{"compound": "WPCl", "space_group": "P-6m2", "method": "PBE+D3(BJ)", "cell parameter a [angstrom]": 3.010, "lattice parameter c [angstrom]": 12.94, "ρ [g/cm3]": 8.185, "⟨dNN⟩ [angstrom]": 2.504}
{"compound": "CuZnInSb2", "space_group": "Pmmm", "system": "at 3 GPa", "method": "PBE", "cell parameter a [angstrom]": 3.086, "cell length b [angstrom]": 3.875, "lattice parameter c [angstrom]": 9.410, "ρ [g/cm3]": 7.192, "⟨dNN⟩ [angstrom]": 2.725, "shortest In–neighbor distance in the first coordination shell [angstrom]": 3.052}
{"compound": "ordered Mg₀.₅Zn₀.₅SiN₂", "space_group": "P2₁", "method": "PBE", "cell parameter a [angstrom]": 5.290, "cell length b [angstrom]": 5.059, "lattice parameter c [angstrom]": 6.397, "ρ [g/cm3]": 3.916, "⟨dNN⟩ [angstrom]": 1.832, "lattice angle β of the conventional cell [deg]": 90.01}
{"compound": "MoZrN₂", "space_group": "P3̄m1", "system": "-2% uniaxial strain along [1-100]", "method": "PBE", "cell parameter a [angstrom]": 2.932, "lattice parameter c [angstrom]": 5.868, "ρ [g/cm3]": 8.075, "⟨dNN⟩ [angstrom]": 2.220, "shortest Zr–neighbor distance in the first coordination shell [angstrom]": 2.296, "longest Zr bond length in the first coordination shell [angstrom]": 2.304}
{"compound": "WMoO6", "space_group": "P4/mmm", "system": "at 10 GPa", "method": "r2SCAN", "cell parameter a [angstrom]": 3.753, "lattice parameter c [angstrom]": 7.506, "ρ [g/cm3]": 5.902, "⟨dNN⟩ [angstrom]": 1.874, "shortest W–neighbor distance in the first coordination shell [angstrom]": 1.877, "longest W bond length in the first coordination shell [angstrom]": 1.882}
{"compound": "ZnCaO₂", "space_group": "P3m1", "system": "-3% biaxial strain in the (11-20) plane", "method": "LDA", "cell parameter a [angstrom]": 3.422, "lattice parameter c [angstrom]": 5.214, "ρ [g/cm3]": 4.172, "⟨dNN⟩ [angstrom]": 1.989, "shortest Zn–neighbor distance in the first coordination shell [angstrom]": 1.909, "longest Zn bond length in the first coordination shell [angstrom]": 2.071}
{"compound": "ordered Al₀.₅Ga₀.₅P₀.₅As₀.₅", "space_group": "Pmc2₁", "method": "PBEsol", "cell parameter a [angstrom]": 3.923, "cell length b [angstrom]": 6.790, "lattice parameter c [angstrom]": 6.458, "ρ [g/cm3]": 3.912, "⟨dNN⟩ [angstrom]": 2.386, "shortest As–neighbor distance in the first coordination shell [angstrom]": 2.438}
{"compound": "NiFeMn", "space_group": "Fmm2", "method": "PBE", "cell parameter a [angstrom]": 3.497, "cell length b [angstrom]": 3.575, "lattice parameter c [angstrom]": 10.61, "ρ [g/cm3]": 8.483, "⟨dNN⟩ [angstrom]": 2.470}
{"compound": "GaPtMn₂", "space_group": "Pmmm", "system": "+1% uniaxial strain along [010]", "method": "PBEsol", "cell parameter a [angstrom]": 2.740, "cell length b [angstrom]": 3.793, "lattice parameter c [angstrom]": 5.229, "ρ [g/cm3]": 11.45, "⟨dNN⟩ [angstrom]": 2.611, "shortest Mn–neighbor distance in the first coordination shell [angstrom]": 2.608}
{"compound": "ordered Ge₀.₂₅Si₀.₇₅", "space_group": "P3m1", "system": "-1.6% uniaxial strain along [0001]", "method": "PBE", "cell parameter a [angstrom]": 3.912, "lattice parameter c [angstrom]": 6.343, "ρ [g/cm3]": 3.099, "⟨dNN⟩ [angstrom]": 2.375, "shortest Si–neighbor distance in the first coordination shell [angstrom]": 2.359, "longest Si bond length in the first coordination shell [angstrom]": 2.417}
{"compound": "Al₂Cu₂SbPCl₂", "space_group": "C2", "system": "+1.6% biaxial strain in the (100) plane", "method": "PBE", "cell parameter a [angstrom]": 12.31, "cell length b [angstrom]": 5.857, "lattice parameter c [angstrom]": 6.585, "ρ [g/cm3]": 3.189, "⟨dNN⟩ [angstrom]": 2.306, "shortest Cu–neighbor distance in the first coordination shell [angstrom]": 2.206}
{"compound": "Ni₅Lu", "space_group": "P6/mmm", "system": "+1% uniaxial strain along [1-100]", "method": "PBE", "cell parameter a [angstrom]": 4.871, "lattice parameter c [angstrom]": 3.950, "ρ [g/cm3]": 9.650, "⟨dNN⟩ [angstrom]": 2.480, "shortest Lu–neighbor distance in the first coordination shell [angstrom]": 2.795, "longest Lu bond length in the first coordination shell [angstrom]": 3.136, "expt.": "unstrained Ni5Lu (P6/mmm): a = 4.832 Å"}
{"compound": "HfGeSi₂O₈", "space_group": "I4̄m2", "system": "+2% biaxial strain in the (110) plane", "method": "PBEsol", "cell parameter a [angstrom]": 6.353, "lattice parameter c [angstrom]": 6.114, "ρ [g/cm3]": 5.863, "⟨dNN⟩ [angstrom]": 1.707, "shortest O–neighbor distance in the first coordination shell [angstrom]": 1.628, "longest O bond length in the first coordination shell [angstrom]": 1.663}
{"compound": "ordered HgTe₀.₂₅Se₀.₇₅", "space_group": "P4̄3m", "method": "PBEsol", "cell parameter a [angstrom]": 6.240, "ρ [g/cm3]": 7.973, "⟨dNN⟩ [angstrom]": 2.690}
{"compound": "ordered CoNiSi₀.₅Ge₁.₅", "space_group": "Pm", "system": "-1% uniaxial strain along [010]", "method": "PBEsol", "cell parameter a [angstrom]": 5.308, "cell length b [angstrom]": 3.220, "lattice parameter c [angstrom]": 5.877, "ρ [g/cm3]": 7.955, "⟨dNN⟩ [angstrom]": 2.299, "shortest Ni–neighbor distance in the first coordination shell [angstrom]": 2.281}
{"compound": "lead zirconium oxide", "space_group": "P4mm", "method": "PBE", "cell parameter a [angstrom]": 4.163, "lattice parameter c [angstrom]": 4.326, "ρ [g/cm3]": 7.675, "⟨dNN⟩ [angstrom]": 2.149, "expt.": "PbZrO3 (Pbam): density = 8.3 g/cm³"}
{"compound": "Sn₃Ga", "space_group": "Fm3̄m", "method": "PBE", "cell parameter a [angstrom]": 7.484, "ρ [g/cm3]": 6.747, "⟨dNN⟩ [angstrom]": 3.241, "shortest Sn–neighbor distance in the first coordination shell [angstrom]": 3.241, "longest Sn bond length in the first coordination shell [angstrom]": 3.241}
{"compound": "NbTiN₂", "space_group": "P6̄m2", "method": "PBEsol", "cell parameter a [angstrom]": 2.936, "lattice parameter c [angstrom]": 5.296, "ρ [g/cm3]": 7.088, "⟨dNN⟩ [angstrom]": 2.143, "shortest Nb–neighbor distance in the first coordination shell [angstrom]": 2.166, "longest Nb bond length in the first coordination shell [angstrom]": 2.166}
{"compound": "ordered Na₀.₅Li₀.₅NbO₃", "space_group": "R3", "method": "r2SCAN", "cell parameter a [angstrom]": 5.327, "lattice parameter c [angstrom]": 13.87, "ρ [g/cm3]": 4.555, "⟨dNN⟩ [angstrom]": 1.951, "shortest Na–neighbor distance in the first coordination shell [angstrom]": 2.278, "longest Na bond length in the first coordination shell [angstrom]": 2.464}
{"compound": "In2GaAlSbAs3", "space_group": "Pmm2", "system": "-2% uniaxial strain along [010]", "method": "PBEsol", "cell parameter a [angstrom]": 4.240, "cell length b [angstrom]": 8.285, "lattice parameter c [angstrom]": 6.035, "ρ [g/cm3]": 5.270, "⟨dNN⟩ [angstrom]": 2.532, "shortest Sb–neighbor distance in the first coordination shell [angstrom]": 2.612}
{"compound": "GeSi₃C₃Sn", "space_group": "P3m1", "system": "+2.4% biaxial strain in the (11-20) plane", "method": "PBE", "cell parameter a [angstrom]": 3.430, "lattice parameter c [angstrom]": 11.86, "ρ [g/cm3]": 4.363, "⟨dNN⟩ [angstrom]": 2.020, "shortest Sn–neighbor distance in the first coordination shell [angstrom]": 2.142, "longest Sn bond length in the first coordination shell [angstrom]": 2.301}
{"compound": "ordered Cd₀.₅Hg₀.₅S₀.₇₅Se₀.₂₅", "space_group": "R3m", "method": "PBE", "cell parameter a [angstrom]": 4.264, "lattice parameter c [angstrom]": 41.70, "ρ [g/cm3]": 6.080, "⟨dNN⟩ [angstrom]": 2.589}
{"compound": "LaLuIn2O6", "space_group": "R32", "method": "PBEsol", "cell parameter a [angstrom]": 5.793, "lattice parameter c [angstrom]": 13.86, "ρ [g/cm3]": 7.908, "⟨dNN⟩ [angstrom]": 2.148}
{"compound": "Li₁₆Sb₂N₈O", "space_group": "R3̄", "system": "at 9 GPa", "method": "PBE", "cell parameter a [angstrom]": 5.831, "lattice parameter c [angstrom]": 24.74, "ρ [g/cm3]": 3.300, "⟨dNN⟩ [angstrom]": 1.959, "shortest Sb–neighbor distance in the first coordination shell [angstrom]": 2.002, "longest Sb bond length in the first coordination shell [angstrom]": 2.004}